DFT results

Hartree-Fock gives TiGeO4 (I-4m2, #119) a calculated direct band gap of 13.82 eV.
r2SCAN+D3(BJ) gives MgOBr (C2/m, #12) a calculated direct band gap of 3.009 eV.
PBE0 predicts that ordered PbS0.2Se0.4Te0.4 (R3m, #160) has a calculated direct band gap of 1.328 eV.
SCAN predicts that RbLi2YCl6 (R-3, #148) has a calculated direct band gap of 5.945 eV.
BEEF-vdW gives ordered Ga0.25Al0.75P0.75Sb0.25 (Amm2, #38) (in the GaAl3P3As lattice) a calculated direct band gap of 0.556 eV.
When BP (F-43m) is measured, the smallest direct gap is 4.25 eV (film, photo- and electroreflectance). DFT-PBEsol predicts that BP (boron monophosphide) (R-3m, #166) has a calculated direct band gap of 2.338 eV.
WC gives Li3N (trilithium nitride) (Pm-3m, #221) (ε = +3% along [001], all other strain components zero) a calculated direct band gap of 1.544 eV.
PBEsol+D3 gives InAlSb2 (P-4m2) (-1% biaxial strain in the (001) plane) a calculated direct band gap of 0.449 eV.
hybrid DFT (HSE06) predicts that RbBH4 (rubidium tetrahydridoborate) (F-43m, #216) (in the CsBH4 lattice) has a calculated direct band gap of 6.958 eV.
GW (G0W0 from HSE06) predicts that Ba2LaTaO6 (C2/m, #12) has a calculated direct band gap of 5.627 eV.
DFT-PBEsol gives ZnSc2SnN4 (I-4, #82) a calculated direct band gap of 2.565 eV.
hybrid DFT (HSE06) gives Rb2TiCl4Br2 (I4/mmm, #139) ((001) biaxial strain, ε = +1.6%) a calculated direct band gap of 3.119 eV.
HISS gives CaPbF6 (calcium hexafluoroplumbate(IV)) (Fm-3m, #225) (at a pressure of 8 GPa) a calculated direct band gap of 7.854 eV.
hybrid DFT (HSE06) gives BeHg4S4Se (R3m) a calculated direct band gap of 0.439 eV.
HISS gives ordered Sr2AsCl0.5Br0.5 (P2/m, #10) ((100) biaxial strain, ε = -1%) a calculated direct band gap of 2.221 eV.
DD-RSH-CAM predicts that solid hydrogen peroxide (HO) has a calculated direct band gap of 11.19 eV.
GLLB-SC predicts that ordered Si0.5Ge0.5 (P-6m2, #187) ((0001)-plane biaxial strain: +1%, cell clamped out of plane) has a calculated direct band gap of 0.771 eV.
DFT (r2SCAN) predicts that Li2TlP (Fm-3m, #225) (remark: doubtful: the gap is so narrow that the bands may be crossed or inverted) has a calculated direct band gap of 0.109 eV.
DFT (r2SCAN) gives CsInCl2 (C2/c, #15) (in the CsInBr2 lattice) a calculated direct band gap of 3.086 eV.
DFT-PBEsol gives CaHgO2 (R-3m, #166) (uniaxial [11-20] strain of +1.5%) a calculated direct band gap of 2.853 eV.
DFT-PBEsol gives Na2CdSe2 (P3m1, #156) a calculated direct band gap of 0.515 eV.
Experimentally, MoTe2 (P63/mmc) has a smallest direct gap of 1.06 eV (roughly, as the A exciton's energy, at an unstated temperature, by spectroscopic ellipsometry, on exfoliated multilayer flakes). HSE12s gives 2H-molybdenum(IV) telluride (P6_3/mmc, #194) a calculated direct band gap of 1.290 eV.
Measurements on Cu2S (monoclinic low chalcocite, P21/c) find a smallest direct gap of 1.28 eV (nanostructure, film, UV-visible reflectance). hybrid DFT (HSE06) gives Cu2S (dicopper sulfide) (P4_32_12, #96) a calculated direct band gap of 1.551 eV.
rSCAN predicts that Au3TaSSe3 (R3m, #160) has a calculated direct band gap of 1.185 eV.